DFT results

Calculations on Mg2Zn3CdO6 (Cm) with HSE06 (remark: doubtful: it includes the strain energy of another functional's geometry) yield an enthalpy of mixing ΔH_mix from the P3m1 end members MgZn2O3 and MgCd2O3 of 13.64 meV atom⁻¹.
Calculations on ZrSn3Se7S (Cm) with PET-MAD-S 1.6+D3(BJ) (machine-learned potential) yield a G_VRH of 18.94 GPa, a Young's modulus E in the Hill approximation of 48.04 GPa, a frequency of the highest optical mode at Γ in the computed cell of 304.4 cm⁻¹, an enthalpy of mixing ΔH_mix from the P-3m1 end members ZrSn3Se8 and ZrSn3S8 of -1.881 meV atom⁻¹ and a νH of 0.268.
Calculations on epsilon-indium(II) selenide with PBE+D3(BJ) yield a formation energy from the elements of -0.48 eV/atom. In the lab, InSe (phase not stated) shows a formation enthalpy of -118 kJ/mol (298.15 K).
With PBE, we obtain for hcp yttrium (11-20) (P63/mmc) (9.0 Å slab) an electron work function of 3.00 eV. In the lab, Y (P63/mmc) shows a work function of 3.1 eV (photoelectric measurement).
With r2SCAN, we obtain for Ba2IrO4 (I4/mmm) a mean density of states in a window of roughly ±0.2 eV centred on EF of 0.465 states/eV per atom.
Calculations on AgTaS3 (1 1 0) (Cmcm) (13.2 Å slab) with PBE yield an electron affinity χ of 5.49 eV.
With optB86b-vdW, we obtain for a thin (001)-oriented layer of AgCu (thickness ≈ 9 Å) an electron work function of 4.67 eV.
With LDA, we obtain for ordered Zr0.5Ti0.5Si (0 1 0) (P21/m) (7.3 Å slab) a mean density of states in a window of roughly ±0.2 eV centred on EF of 0.600 states/eV per atom.
With LDA, we obtain for SnGeSb2Te5 (0 1 0) (Cm) (6.2 Å slab) an ionization potential of 4.79 eV.
With PET-OMAD-S (machine-learned potential), we obtain for the (11-20) surface of Al3PAs2 (P3m1) (4.0 Å film) a specific surface energy of 0.73 J/m².
With PBE, we obtain for the (010) surface of Zn4SSeTe2 (Cm) (6.3 Å film) an electron affinity χ of 3.59 eV.
With r2SCAN, we obtain for Co at the Ru position in ThRu2 (I41/amd) (biaxial ε∥ = +1% on (001), doping level 1/16) a mean density of states in a window of roughly ±0.4 eV centred on EF of 0.991 states/eV per atom, a spin polarisation in the vicinity of the Fermi level of -7.29 %, a net magnetic moment of the simulation cell (spin only) of 5.564 μB and a max. atomic spin moment ms of 1.688 μB.